Task: estimate the rev-vdW-DF2 result for HfTaS3Te (P3m1).
Answer: volume 22.2 Å³/atom

Q: What does r2SCAN-L give for U3Si (I4/mmm)?
A: The volume is 19.4 Å³/atom.
When U3Si (Pm-3m) is measured, the volume is 20.52 Å³/atom (diffraction).

Q: What does MACE-MPA-0 (machine-learned potential) give for Mg2SnSe4 (Cmc21)?
A: The volume is 24.4 Å³/atom.

Task: estimate the rVV10 result for C20H18 (C2) (at 1.5 GPa).
Answer: volume 8.0 Å³/atom
As measured, C20H18 (C2) at ambient pressure has a volume of 9.16 Å³/atom (130 K, diffraction).

Task: estimate the DFT (PBEsol) result for Ni8Zn5HgGe2 (Cmmm).
Answer: volume 12.1 Å³/atom

Q: What does PET-MAD-S 1.6 (machine-learned potential) give for WTa2Al8 (C2/m) (-1% uniaxial strain along [001])?
A: The volume is 15.4 Å³/atom.

Task: estimate the r2SCAN meta-GGA result for MnPtZn2 (I4/mmm) (at 3 GPa).
Answer: volume 13.8 Å³/atom

Q: What does DFT (PBEsol) give for TiNb5NiPt (Pmm2) (-0.75% biaxial strain in the (100) plane)?
A: The volume is 16.0 Å³/atom.

Task: estimate the N12 result for Ba2SO (Pmma).
Answer: volume 25.4 Å³/atom

Q: What does r2SCAN meta-GGA give for In2GaSbN4 (Amm2)?
A: The volume is 14.7 Å³/atom.

Task: estimate the DFT (PBEsol) result for Cs2CdGeTe4 (I-42m).
Answer: volume 36.9 Å³/atom

Task: estimate the SevenNet-l3i5 (machine-learned potential) result for Ru3Ir4Co (Amm2).
Answer: volume 13.9 Å³/atom

Q: What does DFT (PBEsol) give for MgCuAlTe3 (Cm)?
A: The volume is 28.9 Å³/atom.

Task: estimate the PET-OMat-S (machine-learned potential) result for U2Fe2Sn (P4/mbm).
Answer: volume 17.8 Å³/atom
Experimentally, it has a volume of 18.34 Å³/atom (diffraction).

Q: What does rVV10 give for C52H62Si2 (P-1) (at 3 GPa) (remark: doubtful: the cell isn't fully relaxed)?
A: The volume is 7.9 Å³/atom.
In experiments on C52H62Si2 (P-1) at ambient pressure, the volume is 9.34 Å³/atom (123 K, diffraction).

Task: estimate the AM05 result for β-HgS (F-43m) (+2.4% uniaxial strain along [110]).
Answer: volume 26.4 Å³/atom
In experiments on unstrained HgS (F-43m), the volume is 25.05 Å³/atom (diffraction).